Simulation summary

Ga5AlP6 (space group P3m1, no. 156) by DFT-PBEsol → calculated band gap E_g 1.32 eV
cubic STO, (001) plane strained biaxially by +1.5% by GW (G0W0@PBE) → calculated band gap E_g 3.19 eV [lab value: unstrained SrTiO3 (Pm-3m): band gap 3.2 eV (powder, photoelectrochemical photocurrent spectrum)]
SnSi6C (space group Cm, no. 8) by DFT-HSE06 (remark: doubtful: the step to a band edge, which was taken from another method's bands, may not hold here) → calculated band gap E_g 0.00 eV
VCo4Si10 (space group I4/mmm, no. 139) by DFT-PBE → calculated band gap E_g 0.00 eV
Al2CS (space group R3m, no. 160), uniaxial ε_[1-100] = +1%, ε_⊥ = 0 by HSE06@PBE → calculated band gap E_g 1.79 eV
NiFe (space group C2/m, no. 12), uniaxial strain ∥ [010]: +1.5% by DFT-PBE → calculated band gap E_g 0.00 eV
Hf2Ta3CrC6 (space group Cm, no. 8) by optB88-vdW → calculated band gap E_g 0.00 eV
GeSi2N4 (space group Pm, no. 6), (010) plane strained biaxially by -0.75% by AM05 → calculated band gap E_g 3.59 eV
GeSi5 (space group P3m1) by DFT-HSE06 → calculated band gap E_g 1.36 eV
ordered Sn0.25Si0.75O2 (space group P3, no. 143) by DFT (LDA) → calculated band gap E_g 3.41 eV
Li4ScNbN4 (space group P2/m), -3% uniaxial strain along [100] by DFT-PBEsol → calculated band gap E_g 0.99 eV
PtPdSe4 (space group P21/c) by HSE06@PBE → calculated band gap E_g 0.75 eV
SiO2 (space group Fd-3m), -2.4% uniaxial strain along [111] by DFT (LDA) → calculated band gap E_g 6.53 eV [lab value: unstrained SiO2 (P3221): optical gap 9.65 eV (low-loss EELS onset)]
MgZn2O3 (space group Imm2, no. 44) by RPBE → calculated band gap E_g 1.66 eV [lab value: MgZn2O3 (alloy, P63mc): band gap 3.99 eV (film, optical transmission)]
BaCa2PbO (space group P4/mmm, no. 123), (100) plane strained biaxially by +0.5% by DFT-HSE06 → calculated band gap E_g 0.00 eV
Mg5ZnO6 (space group P31m, no. 157), (10-10) plane strained biaxially by +2% by HSE06@PBE → calculated band gap E_g 4.66 eV
MgZnPI (space group P3m1), +1.6% biaxial strain in the (0001) plane by DFT-r2SCAN → calculated band gap E_g 1.24 eV
AlB3N4 (space group Pmm2, no. 25) by HSE06@PBE → calculated band gap E_g 4.07 eV
yttrium(III) selenide (Y2Se3) (space group Pnma, no. 62) by rev-vdW-DF2 → calculated band gap E_g 0.35 eV
SnGeSi2O8 (space group Cmm2), -3% uniaxial strain along [100] by DFT (LDA) → calculated band gap E_g 2.06 eV
Al6N5P (space group P3m1, no. 156) by PBE+D4 → calculated band gap E_g 0.00 eV
ordered Zr0.5Ti0.5O2 (space group P2/c, no. 13) by DFT-HSE06 → calculated band gap E_g 4.33 eV [lab value: Zr0.5Ti0.5O2 (alloy, Pbcn): band gap 3.65 eV (diffuse reflectance at room temperature)]
InGa2P3 (space group P3m1) by B3LYP → calculated band gap E_g 2.13 eV
Au2AsCl (space group R3m, no. 160), keeping the Au2PCl lattice by PBEsol+D4 → calculated band gap E_g 0.00 eV
Pb2SnO3 (space group P21/m, no. 11) by GLLB-SC → calculated band gap E_g 1.37 eV
Ag2ZnPbS4 (space group I-42m, no. 121) by PBE+D3(BJ) → calculated band gap E_g 0.00 eV
Ir2RhNiAl4 (space group P4mm, no. 99), (001) plane strained biaxially by +1.5% by r²SCAN+rVV10 → calculated band gap E_g 0.00 eV
ordered Ge0.5Si0.5O2 (space group C2, no. 5) by DFT-HSE06 → calculated band gap E_g 6.28 eV
CSi3 (space group P3m1), +1.2% biaxial strain in the (0001) plane by DFT-r2SCAN → calculated band gap E_g 0.00 eV
titanium dibromide (TiBr2) (space group Fm-3m, no. 225) by DFT-HSE06 → calculated band gap E_g 3.22 eV
CLYC (Cs2LiYCl6) (space group Fm-3m, no. 225), under an applied pressure of 4 GPa by WC → calculated band gap E_g 4.74 eV [lab value: Cs2LiYCl6 (Fm-3m) at ambient pressure: band gap 7.5 eV (estimate from optical spectroscopy)]
BiPd (space group Cmc21), +1.6% biaxial strain in the (100) plane by DFT-PBE → calculated band gap E_g 0.00 eV [lab value: unstrained BiPd (orthorhombic, Cmc21): band gap 0 eV (a metal, no gap)]